Within PBE+D3(BJ), a sheet of 2H-SnS2 [P-3m1] (1 layer) is found to have an energy of cleavage of 0.3 J/m^2.

A two-dimensional structure of NbSSe [#186] (N = 2 layers) was studied in r2SCAN (remark: doubtful: it includes the strain energy of another functional's geometry), where its energy of cleavage equals 0.0 J/m^2.

A sheet of HfZr2SnS8 [Cm] (1 layer) was studied in PBE+D3(BJ), where its hole effective mass (harmonic mean over directions) equals 0.386 m_0.

Within HSE06, TiHfAlCuO₆ [#146] (remark: doubtful: it includes the strain energy of another functional's geometry) is found to have a mixing enthalpy with respect to R3 CuAlTi₂O₆ and R3 CuAlHf₂O₆ of 12.82 meV per atom.

Within GFN1-xTB (tight binding), ordered Sn₀.₁₂₅Si₀.₃₇₅Ge₀.₅ [#215] is found to have a V/N of 24 Å^3/atom.

Within PBEsol, the (101) surface of Bi2O2Se [I4/mmm] (7.4 Å film) is found to have a surface energy per unit area of 0.5 J/m^2.

Within PBEsol, NbTaY₂O₇N [#1] (short dopant–dopant distance) is found to have a pair binding energy (negative = bound) of -1.988 eV.

Within PBEsol, the (112̄0) surface of Ni₃Ge₂ [#187] (film thickness 5.8 Å) is found to have a surface energy per unit area of 1.5 J/m^2.

Within PET-MAD-S 1.6+D3(BJ) (machine-learned potential), a two-dimensional structure of GaIn₅Se₆ [#8] (1L nanosheet) is found to have a formation enthalpy of -0.6 eV per atom.

NbW₂S₄Se₂ [#8] was studied in GFN1-xTB (tight binding), where its DOS near E_F (about ±0.4 eV) equals 0.428 states/eV per atom.

MgSr₂B₂O₆ [#12] was studied in PBEsol, where its V/N equals 11 Å^3/atom. In experiments on it, the volume is 11.35 Å³/atom (113 K, diffraction).

The (100) surface of ordered Hf₀.₅Zr₀.₅O₂ [#119] (film thickness 8.0 Å) was studied in HSE06@PBE, where its computed energy gap equals 5.9 eV.

Zn₂CdPtSc₂ [#38] was studied in PBEsol, where its V/N equals 17 Å^3/atom.

Within MACE-MPA-0+D3(BJ) (machine-learned potential), a two-dimensional structure of H₅As₃O₁₀ [#2] (1L nanosheet) is found to have an energy of cleavage of 0.6 J/m^2.

Within PBEsol+D3, the (100) surface of ordered Mg₀.₂Zn₀.₈S [#82] (film thickness 17.1 Å) is found to have a computed minimum vertical band gap of 1.667 eV.

Within PBE, the (100) surface of ZnCd₂S₃ [#119] (film thickness 4.1 Å) is found to have a computed minimum vertical band gap of 2.151 eV.